Simulation summary

* RbAgHgSe2 (space group C2/m): SevenNet-0 (machine-learned potential) (remark: doubtful: it relaxed to a cell whose proportions differ from the given one's by over 8%) B_0 18 GPa
* AlAsSiS (space group P3m1), 2D form, 3 layers: HSE06+D3 (remark: doubtful) EA 5.26 eV
* tetragonal Cu2CdGeSe4, silver-for-copper substitution, 1 in 8: HSE06 theoretical largest spacing between adjacent energy levels near the Fermi level 0.912 eV, theoretical highest occupied to lowest unoccupied eigenvalue gap 0.912 eV [observed: undoped Cu2CdGeSe4 (tetragonal stannite, I-42m): band gap = 1.2 eV (single crystal, 300 K, optical absorption)]
* Mo3VS3Se5 (space group P3m1), aluminum-for-molybdenum substitution (site 1 of 3), 1 in 9: rVV10 ΔE_sub 2.54 eV
* TaTe4 (space group C2/c), rhodium-for-tantalum substitution, 1 in 6: HSE06 theoretical highest occupied to lowest unoccupied eigenvalue gap 0.000 eV
* CsNa2H3 (space group Immm), (010) surface, 9.5 Å film: PBEsol VBM depth below vacuum 3.94 eV
* EuHg3, (0001) thin film, about 8 Å thick: HSE06 (remark: not the ground state) net magnetization 1.97 μ_B/atom
* cubic CdTe, tungsten-for-cadmium substitution, 1 in 16: r²SCAN (remark: doubtful) ΔE_sub 4.80 eV
* InAl5P2As4 (space group P1): HSE06 theoretical largest spacing between adjacent energy levels near the Fermi level 2.326 eV, theoretical highest occupied to lowest unoccupied eigenvalue gap 2.326 eV
* La2Ir3Ga (space group R-3m): r2SCAN+rVV10 density of states N(E) averaged over approximately E_F ± 0.4 eV 0.511 states/eV per atom
* Au2AgIn2Sn (space group P-4m2): HISS density of states N(E) averaged over approximately E_F ± 0.4 eV 0.306 states/eV per atom
* RuCu2O5 (space group C2/m), neutral Ru-on-Cu antisite (4-fold site), 32-atom cell, from the pure elements: r²SCAN ΔE_f -0.59 eV